Calculated properties

Pd5Te in C2/m
functional: DFT-HSE06
remark: doubtful: it includes the strain energy of another functional's geometry
E_f: -0.3 eV per atom

Ga5N3SeS2 in Pmm2
functional: optB88-vdW
remark: doubtful: it includes the strain energy of another functional's geometry
E_f: -0.7 eV per atom

CdSnSb2 in I-42d
functional: DFT-PBEsol
E_f: 0.0 eV per atom

Mo5Ag2 in I4/mmm
functional: rVV10
remark: doubtful: it includes the strain energy of another functional's geometry
E_f: 0.3 eV per atom

YScAl4N6 in Pm
functional: PET-MAD-S 1.6 (machine-learned potential)
E_f: -1.5 eV per atom

Mg2Cd3S4Se in R3m
functional: SCAN+rVV10
remark: doubtful: it includes the strain energy of another functional's geometry
E_f: -1.1 eV per atom

MgCu4Bi in F-43m
functional: PET-OMAD-S (machine-learned potential)
E_f: 0.0 eV per atom

TaW2 in C2/m
functional: vdW-DF-cx
remark: doubtful: it includes the strain energy of another functional's geometry
E_f: -0.1 eV per atom

ordered Co3Al2.5Ga1.5 in Pm
functional: DFT-PBEsol
E_f: -0.4 eV per atom

monoclinic Sr2SiO4
functional: rSCAN
remark: doubtful: it includes the strain energy of another functional's geometry
E_f: -3.3 eV per atom
lab value: formation enthalpy -2329 kJ/mol (monoclinic)

Ca3Lu4O9 in R3
functional: r2SCAN+D3(BJ)
E_f: -3.6 eV per atom

RbTlI2 in R3m
functional: DFT-r2SCAN
E_f: -1.3 eV per atom

Ta2MoCo9 in P-3m1
functional: DFT-HSE06
remark: doubtful: it includes the strain energy of another functional's geometry
E_f: 0.4 eV per atom

InGaAl4Se6 in Cm
functional: rev-vdW-DF2
E_f: -0.7 eV per atom

Y3Sb2Te in P-3m1
functional: DFT-r2SCAN
E_f: -1.5 eV per atom

SrLaPt2P2 in P-3m1
functional: DFT-HSE06
remark: doubtful: it includes the strain energy of another functional's geometry
E_f: -1.4 eV per atom

Sr2Ca2MgCdP4 in Cm
functional: OFR2
E_f: -1.1 eV per atom

VNi5 in C2/m
functional: MS1
remark: doubtful: it includes the strain energy of another functional's geometry
E_f: -0.1 eV per atom

Pd5Se in C2/m
functional: DFT (LDA)
remark: doubtful: it includes the strain energy of another functional's geometry
E_f: 0.0 eV per atom

Ba2MgH6 in Fm-3m
functional: DFT-r2SCAN
E_f: -0.5 eV per atom

In2ZrSe3 in P21/m
functional: r2SCAN+rVV10+SOC
remark: doubtful: it includes the strain energy of another functional's geometry
E_f: -1.0 eV per atom

Hf2Zr2S7Se in Cm, nanosheet, 1L
functional: HSE06+D3(BJ)
remark: doubtful: it includes the strain energy of another functional's geometry
E_f: -1.7 eV per atom

SnGe2 in I-4m2
functional: DFT (LDA)
remark: doubtful: it includes the strain energy of another functional's geometry
E_f: 0.0 eV per atom

BeCN2 in I-4m2
functional: DFT-HSE06
E_f: -0.5 eV per atom

rhombohedral LaFeO3
functional: DFT-HSE06
remark: doubtful: it includes the strain energy of another functional's geometry
E_f: -2.7 eV per atom
lab value: LaFeO3 (Pnma): formation enthalpy -1374 kJ/mol (298 K)

V3CoNi2Si3 in P3m1
functional: MACE-MPA-0 (machine-learned potential)
E_f: -0.1 eV per atom

TiSi2-type TiGe2
functional: DFT (LDA)
remark: doubtful: it includes the strain energy of another functional's geometry
E_f: -0.5 eV per atom

MgGa2Se2Te2 in C2
functional: MS2
remark: doubtful: it includes the strain energy of another functional's geometry
E_f: -0.7 eV per atom

CaY3 in P63/mmc
functional: DFT (LDA)
remark: doubtful: it includes the strain energy of another functional's geometry
E_f: 0.1 eV per atom

Cd6TeS4Se in Cm
functional: DFT-PBEsol
E_f: -0.5 eV per atom

Zn3Si2GeP6 in C2
functional: DFT-PBEsol
E_f: -0.2 eV per atom

MoCoNi in P3m1
functional: vdW-DF-cx
remark: doubtful: it includes the strain energy of another functional's geometry
E_f: 0.2 eV per atom